{"compound": "NiAs-type BaO", "space_group": "P63/mmc", "system": "[1-100] axis strained by +2.4%, remaining dimensions unchanged", "method": "rigid-ion Morse (force field)", "remark": "without LO-TO splitting", "highest phonon wavenumber at q = 0 (without LO–TO splitting) [cm^-1]": 453, "experimental value": "unstrained BaO (Fm-3m): highest zone-centre phonon 146 cm⁻¹ (infrared TO mode)"}
{"compound": "Si5C", "space_group": "P3m1", "method": "HSE06", "remark": "without LO-TO splitting", "highest phonon wavenumber at q = 0 (without LO–TO splitting) [cm^-1]": 757}
{"compound": "SrSnSe2", "space_group": "R-3m", "method": "r2SCAN", "remark": "without LO-TO splitting", "highest phonon wavenumber at q = 0 (without LO–TO splitting) [cm^-1]": 150}
{"compound": "LaCoNiAs2", "space_group": "I-4m2", "system": "uniaxial strain ε = -1% along [001]", "method": "r2SCAN", "remark": "doubtful: it relaxed to a cell whose proportions differ from the given one's by over 8%; without LO-TO splitting", "highest phonon wavenumber at q = 0 (without LO–TO splitting) [cm^-1]": 250}
{"compound": "HfZrNi4B4", "space_group": "Cmmm", "system": "applied [001]–[010] shear of +2.4%", "method": "r2SCAN", "remark": "without LO-TO splitting", "highest phonon wavenumber at q = 0 (without LO–TO splitting) [cm^-1]": 694}
{"compound": "Sc2AuZnSi2", "space_group": "P-6m2", "method": "HSE06", "remark": "doubtful: it relaxed to a cell whose proportions differ from the given one's by over 8%; without LO-TO splitting", "highest phonon wavenumber at q = 0 (without LO–TO splitting) [cm^-1]": 371}
{"compound": "Zn5S3SeTe", "space_group": "R3m", "system": "+3% isotropic strain within the (10-10) plane", "method": "r2SCAN", "remark": "without LO-TO splitting", "highest phonon wavenumber at q = 0 (without LO–TO splitting) [cm^-1]": 315}
{"compound": "Ca2SnGeSe4", "space_group": "P2/m", "system": "-2.25% isotropic strain within the (001) plane", "method": "LDA", "remark": "without LO-TO splitting", "highest phonon wavenumber at q = 0 (without LO–TO splitting) [cm^-1]": 241}
{"compound": "MgLi2SbS4", "space_group": "I-42m", "method": "PBEsol", "remark": "without LO-TO splitting", "highest phonon wavenumber at q = 0 (without LO–TO splitting) [cm^-1]": 363}
{"compound": "HfTiAu2", "space_group": "P4mm", "method": "PET-OMat-S (machine-learned potential)", "remark": "without LO-TO splitting", "highest phonon wavenumber at q = 0 (without LO–TO splitting) [cm^-1]": 240}
{"compound": "NbIr2", "space_group": "I4/mmm", "method": "vdW-DF", "remark": "without LO-TO splitting", "highest phonon wavenumber at q = 0 (without LO–TO splitting) [cm^-1]": 155}
{"compound": "HgMgS2", "space_group": "P3m1", "method": "LDA", "remark": "without LO-TO splitting", "highest phonon wavenumber at q = 0 (without LO–TO splitting) [cm^-1]": 340}